DFT results

When Pt4Si (space group P4/nmm, no. 129) is calculated with r2SCAN, the density of states at the Fermi level with spin-orbit coupling is 0.43 per eV per atom and the cohesive energy per atom with spin-orbit coupling (SOC) is 5.50 eV/atom. We ran r²SCAN+rVV10 on Te (space group R-3, no. 148) and found that its electric field gradient (EFG) V_zz at tellurium nuclei is -63.4 ×10²¹ V/m² and its quadrupole asymmetry parameter for tellurium is 0.58. In the lab, Te (P3121) shows a field gradient asymmetry of 0.64 (for Te, at 4.2 K, by Mössbauer spectroscopy, on a single crystal). We ran r²SCAN shifted to the HSE06 gap on Tb2SiO4Se (space group Pbcm, no. 57) and found that its refractive index n_a at 589 nm is 2.26, its b-axis refractive index at 589 nm is 2.25 and its RI at 589 nm (along c) is 2.22. We ran r²SCAN with spin–orbit coupling on Tl2ThI4Br2 (space group C2/m, no. 12) and found that its valence-band spin splitting is 0.00 meV, its valence-band linear Rashba/Dresselhaus spin-splitting coefficient is 0.00 eV Å, its energy separation of the spin-split conduction bands is 0.00 meV and its spin-splitting parameter α of the conduction band is 0.00 eV Å. We ran r2SCAN on FrCr5S8 (space group C2/m, no. 12) and found that its hole mass 14° off [10−1] is 0.79 mₑ and its hole effective mass along b is 4.3 mₑ. We ran r²SCAN+U on KMgPuCl6 (space group P-31c, no. 163) and found that its absolute value of the nuclear quadrupole coupling constant of magnesium is 0.308 MHz, its highest Mg NQR frequency is 0.089 MHz, its electric field gradient (EFG) V_zz at chlorine nuclei is -4.71 ×10²¹ V/m², its quadrupole asymmetry parameter for chlorine is 0.32, its absolute value of the nuclear quadrupole coupling constant of chlorine is 9.31 MHz and its highest Cl NQR frequency is 4.74 MHz. We ran HSE06 on Ni3InAs (space group Pmmn, no. 59) and found that its computed bandgap is 0.00 eV. We ran r²SCAN+U on AgV4O10 (space group P1, no. 1) and found that its compression modulus is 69 GPa. When AgInAl4Te8 (space group C2, no. 5) is calculated with r²SCAN+rVV10, the volume per atom is 31.9 Å³/atom. We ran r²SCAN+rVV10 on La2WTe6O18 (space group P3c1, no. 158) and found that its dE_g/dP is -17.5 meV/GPa, its computed band gap volume deformation potential is 1.00 eV, its computed direct-gap volume deformation potential a_V is 0.93 eV and its bulk modulus B is 57.4 GPa. When Na3Mn2US6 (space group C2/m) is calculated with r2SCAN, the average partial charge on sodium by Bader partitioning is 0.86 e, the average partial charge on manganese by Bader partitioning is 1.30 e, the average partial charge on uranium by Bader partitioning is 2.19 e and the average partial charge on sulfur by Bader partitioning is -1.23 e. We ran r2SCAN on ZrCo3B2 (space group P6/mmm, no. 191) and found that its absorption cross section per unit volume of a small sphere in water from 400 to 700 nm is 15 μm²/μm³ and its absorption cross section per unit volume of a small sphere in water from 700 to 1350 nm is 3.6 μm²/μm³. We ran r2SCAN on Zr6NiAs2 (space group P-62m, no. 189) and found that its resistivity–mean free path product along the worst axis is 35.3 ×10⁻¹⁶ Ω m². When Cs2AgFeCl6 (space group Fm-3m) is calculated with r²SCAN+U+rVV10, the mean Fe spin moment together with the spin it induces in its surroundings is 5 μB. When Eu2ScNbO7 (space group Imma, no. 74) is calculated with r²SCAN shifted to the HSE06 gap, the computed onset energy in excess of the band gap E_g is 0.27 eV, the photon energy at which the direct absorption coefficient reaches 10 μm⁻¹ is 3.22 eV, the direct-transition absorption coefficient α(589 nm) is 0.00 per μm and the ideal solar cell efficiency for a 0.5 μm thick absorber with direct absorption only is 5.9 %. When Tl3HoSb2S6 (space group C2/m, no. 12) is calculated with r²SCAN+rVV10, the formation energy from the elements is -0.83 eV/atom.